Within PBE, AlFe₃O₆ (R3) (remark: doubtful) is found to have an electron effective mass of 3.82 m_0.

CrN (I4/mmm) (+1.2% shear strain between [100] and [001]) was studied in PET-OMat-S (machine-learned potential), where its energy relative to the unstrained structure equals 0.389 meV atom⁻¹ and its shear stress τ equals 1.247 GPa.

TaLaO₄ (R-3m) was studied in PBE0@PBE, where its calculated direct band gap equals 5.507 eV.

AgLiGeO₃ (Pmm2) was studied in PBE, where its longest Ag bond length in the first coordination shell equals 2.508 Å.

Within PBEsol, NaNiO2 (Cmcm) (spins alternating (110) planes) is found to have an atomic volume of 10 Å^3/atom. Measurements on NaNiO2 (C2/m) find a volume of 9.98 Å³/atom (diffraction).

Within SevenNet-0 (machine-learned potential), Hf₂LaKO₆ (P4/mmm) is found to have a bulk modulus K of 168 GPa.

Within PBE, As (Pm-3m) is found to have an average DOS within approximately ±0.2 eV of the Fermi level of 0.441 states/eV per atom, a G_Hill of 38.65 GPa, a Young's modulus (Voigt–Reuss–Hill average) of 99.59 GPa, a single-crystal elastic constant C11 of 168.9 GPa, a single-crystal elastic constant C12 of 33.12 GPa and a single-crystal elastic constant C44 of 26.02 GPa. Experimentally, As (R-3m) has a Young's modulus of 75.8 GPa.

Within GW (G0W0@PBEsol), hexagonal La2O3 (P-3m1) (+2% uniaxial strain along [0001], other dimensions held) is found to have a calculated direct band gap of 5.616 eV. Experimentally, La2O3 (C-form, Ia-3) has an optical gap of 5.6 eV (film, onset of strong absorption, UV absorption edge).

Within PBEsol, AlCrTaC (P-3m1) (at 10 GPa) is found to have an average DOS within approximately ±0.2 eV of the Fermi level of 0.412 states/eV per atom.

ordered YSc₀.₅In₀.₅N₂ (P2/m) (-0.8% biaxial strain in the (001) plane) was studied in PBE, where its calculated bandgap energy equals 0.8 eV.

Within LDA, a 2D slab of ordered Hf₀.₅Zr₀.₅S₂ is found to have an ionization potential of 6.7 eV.

vacancy-ordered double perovskite TiCs₂Cl₆ was studied in TASK (remark: doubtful), where its direction-averaged hole mass m_h (harmonic mean) equals 2.269 m_0.